DFT results

NbSiSe4Br4 (space group P-1) was studied in LDA, where its cell volume per atom equals 27.7 A^3/atom.
Within r2SCAN, GeNi2Sc2Te (space group #160) is found to have a cell volume per atom of 17.7 A^3/atom.
Sr2EuSbO6 (space group R-3) was studied in r2SCAN, where its cell volume per atom equals 14.5 A^3/atom.
Within vdW-DF-cx, KRhSnBr6 (space group R3) is found to have a cell volume per atom of 28.8 A^3/atom.
Within r2SCAN, H5LiMg2Os (space group #36) is found to have a cell volume per atom of 11.6 A^3/atom.
Within PBE, Nb8Ti5 (space group #87) is found to have a cell volume per atom of 17.7 A^3/atom.
Br2H3NSe2 (space group #2) was studied in r2SCAN+D4, where its cell volume per atom equals 18.3 A^3/atom.
Within r2SCAN, Ba2Mg10Ge7 (space group I4/mmm) is found to have a cell volume per atom of 23.1 A^3/atom.
CsCoO2 (space group P4/nmm) was studied in r2SCAN+U, where its cell volume per atom equals 17.5 A^3/atom.
Within r2SCAN, AsCoFeO5 (space group #15) is found to have a cell volume per atom of 11.8 A^3/atom.
Within r2SCAN+rVV10, InSe6Si2Tl (space group #1) is found to have a cell volume per atom of 27.4 A^3/atom.
Within r2SCAN+rVV10, SeTeW (space group #6) is found to have a cell volume per atom of 23.4 A^3/atom.
MoN (space group #194) was studied in r2SCAN, where its cell volume per atom equals 10.0 A^3/atom. As measured, MoN (P63mc) has a volume of 10.01 Å³/atom (diffraction).
BiIn (space group #129) was studied in r2SCAN, where its cell volume per atom equals 31.6 A^3/atom. In experiments on it, the volume is 29.88 Å³/atom (diffraction).
Within r2SCAN+U, MnO5Sr4 (space group #166) is found to have a cell volume per atom of 15.8 A^3/atom.
Within r2SCAN+rVV10, Ir2NbSb (space group Fm-3m) is found to have a cell volume per atom of 16.9 A^3/atom.
delafossite AlCuO2 (space group #166) was studied in HSE06, where its cell volume per atom equals 10.0 A^3/atom. In experiments on it, the volume is 10.04 Å³/atom (diffraction).
Within r2SCAN, CsInTe4Zn2 (space group #3) is found to have a cell volume per atom of 40.8 A^3/atom.
Within r2SCAN, MgO4SrTi (space group #99) is found to have a cell volume per atom of 12.2 A^3/atom.
LaSb2 (space group #64) was studied in r2SCAN+rVV10, where its cell volume per atom equals 30.7 A^3/atom.
Within r2SCAN+D4, AlAsCl7Li (space group #186) is found to have a cell volume per atom of 27.9 A^3/atom.
Ni3O6Te (space group #7) was studied in r2SCAN, where its cell volume per atom equals 10.0 A^3/atom. In experiments on Ni3O6Te (R3), the volume is 10.34 Å³/atom (diffraction).
Within r2SCAN, NaTlSn2 (space group I4/mmm) is found to have a cell volume per atom of 26.9 A^3/atom.
Cl10Sc5Y2 (space group #12) was studied in r2SCAN, where its cell volume per atom equals 26.3 A^3/atom.
Within r2SCAN, Cr2LiN2 (space group #139) is found to have a cell volume per atom of 10.1 A^3/atom.
B3Ni4 (space group #62) was studied in r2SCAN, where its cell volume per atom equals 8.2 A^3/atom. Experimentally, B3Ni4 (Pnma) has a volume of 8.36 Å³/atom (diffraction).
Within PBE, SrHgSiS4 (space group Ama2) is found to have a cell volume per atom of 24.9 A^3/atom.
Within r2SCAN+rVV10, HgSSeTl (space group #5) is found to have a cell volume per atom of 28.4 A^3/atom.
Li4SnS4 (space group I222) was studied in PBEsol, where its cell volume per atom equals 20.0 A^3/atom.
Within r2SCAN, K3P7 (space group P31m) is found to have a cell volume per atom of 32.3 A^3/atom.
Within optB86b-vdW, BrNTh (space group #129) is found to have a cell volume per atom of 21.1 A^3/atom.
Within r2SCAN, Na2Tl5 (space group #127) is found to have a cell volume per atom of 28.7 A^3/atom.